C4H9CdCl3N2O (P21/c): calculated and measured properties

Volume: expt.: 12.58 Å³/atom (293 K, diffraction) | calculated: r²SCAN+rVV10 11.92 Å³/atom